DFT results

| Compound | Symmetry | experiment | Theory | Cell volume per atom [Å3/atom] |
|---|---|---|---|---|
| SnPb3O4 | I4mm | - | r2SCAN+rVV10 | 19 |
| rhombohedral NaTaO3 | R3c | NaTaO3 (Pnma): volume = 11.74 Å³/atom (diffraction) | MACE-MPA-0 (machine-learned potential) | 12 |
| monoclinic HfGeSi4N8 | Pm | - | MACE-MPA-0 (machine-learned potential) | 12 |
| orthorhombic MoCoSi | Pnma | - | PET-OMat-S (machine-learned potential) | 13 |
| orthorhombic Ti2N2ClBr | Pmm2 | - | MACE-MPA-0+D3(BJ) (machine-learned potential) | 17 |
| monoclinic Cd6Te5Se | Cm | - | vdW-DF | 38 |
| cubic Mg3P2 | Pn-3m | volume = 20.75 Å³/atom (diffraction) | rSCAN | 21 |
| L12 AlCu3 | - | - | DFT (PBE) | 13 |